Computed values

PbSnO3 (space group R-3) by WC (remark: doubtful: it relaxed to a cell whose proportions differ from the given one's by over 8%) -> volume 15.7 Å³/atom [observed: PbSnO3 (Fd-3m): volume = 15.39 Å³/atom (diffraction)]
Ag₂Al₅ (space group C2/m) by HSE06 -> calculated band gap 0.00 eV
MgPd2Si2 (space group Cmcm) by r2SCAN -> density of states within about 0.4 eV of the Fermi level 0.281 states/eV per atom
MgCePd2P2 (space group P-3m1) by N12 (remark: doubtful: the gap is so narrow that the bands may be crossed or inverted) -> calculated band gap 0.13 eV
Ni₂MnTaO₆ (space group R3) by PBEsol -> density of states within about 0.2 eV of the Fermi level 0.352 states/eV per atom, spin polarisation near the Fermi level 94.36 %, largest spin moment on one atom 3.229 μB
YCo₃ (space group R3̄m), +1.6% uniaxial strain parallel to [0001] by vdW-DF-cx -> density of states within about 0.4 eV of the Fermi level 1.363 states/eV per atom, spin polarisation near the Fermi level -53.90 %, largest spin moment on one atom 1.362 μB [observed: unstrained YCo3 (R-3m): ordered moment = 0.4 μB (single crystal, for Co, polarised neutron diffraction)]
ordered In₀.₆Al₀.₄As₀.₄Sb₀.₆ (space group R3m) by r2SCAN -> density 5.032 g/cm³, mean distance to the nearest neighbour 2.635 Å, lattice constant a 4.404 Å, lattice constant c 53.83 Å, mean distance from the As site to its 4 nearest neighbours 2.648 Å
ordered In₀.₄Ga₀.₄Al₀.₂Sb (space group C222) by PET-OMat-S+D3(BJ) (machine-learned potential) -> shear modulus (Hill average) 22.90 GPa, Young's modulus (Hill average) 59.00 GPa, highest zone-centre vibration of the computed cell 313.1 cm⁻¹, energy relative to the I-4m2 order -0.902 meV/atom, Poisson's ratio (Hill average) 0.288, Vickers hardness (empirical estimate) 3.457 GPa
Ti₂SnMoS₈ (space group Pmm2), same cell size and shape as Ti₂VMoS₈ by rev-vdW-DF2 -> density of states within about 0.4 eV of the Fermi level 0.499 states/eV per atom
Sr₂TcO₄ (space group I4/mmm) by r2SCAN -> formation energy -2.58 eV/atom
Hf₂Nb₂WC₅ (space group R3̄m) by PET-OMAD-S (machine-learned potential) -> energy relative to the R3m order with 20% unlike pairs -26.86 meV/atom
LiAgC₂ (space group P6̄m2), (0001)-plane biaxial strain: -1.5% by HSE06 -> calculated band gap 2.31 eV
Li₂BaGeS₃Se (space group Cm) by HSE06 -> electron effective mass 0.41 m_e
RuIr₂Co (space group Pmmm), 120° spin spiral by PBEsol (remark: doubtful) -> density of states within about 0.4 eV of the Fermi level 1.191 states/eV per atom, largest spin moment on one atom 0.068 μB, energy relative to the parallel start 13.17 meV per Co atom
monoclinic copper germanium sulphide (space group Cc) by HSE12s -> calculated band gap 1.41 eV [observed: band gap = 1.65 eV (powder, 295 K, quantum-efficiency edge)]
Hg₃Zn₄Te₇ (space group Cm) by PBEsol (remark: doubtful: the gap is so narrow that the bands may be inverted) -> hole mass (harmonic mean over directions) 0.060 m_e